Computed values

formula; symmetry; system; observed; functional; atomic volume [Å3/atom]
AgBiS2; R-3m; -; AgBiS2 (P-3m1): volume = 22.79 Å³/atom (diffraction); WC; 21.4
NiAs-type PtSn; -; -; volume = 19.91 Å³/atom (diffraction); PET-OMat-S (machine-learned potential); 20.8
NaLaHf2O6; P4/mmm; -; -; LAK; 13.8
cubic perovskite KBiO3; -; -; -; PET-OMAD-S (machine-learned potential); 14.9
MnCr2O4; I41md; (100) in-plane biaxial strain of +1.5%; unstrained MnCr2O4 (Fd-3m): volume = 10.72 Å³/atom (diffraction); DFT-PBEsol; 10.5
CrNbS4; Cmmm; +1% axial strain in the [001] direction; -; PET-OMat-S (machine-learned potential); 19.4
Ga7AlP2As6; R3; -; -; PET-OMat-S+D3(BJ) (machine-learned potential); 20.3
GaP; P-6m2; -; GaP (F-43m): volume = 20.24 Å³/atom (diffraction); PBE+SOC; 18.1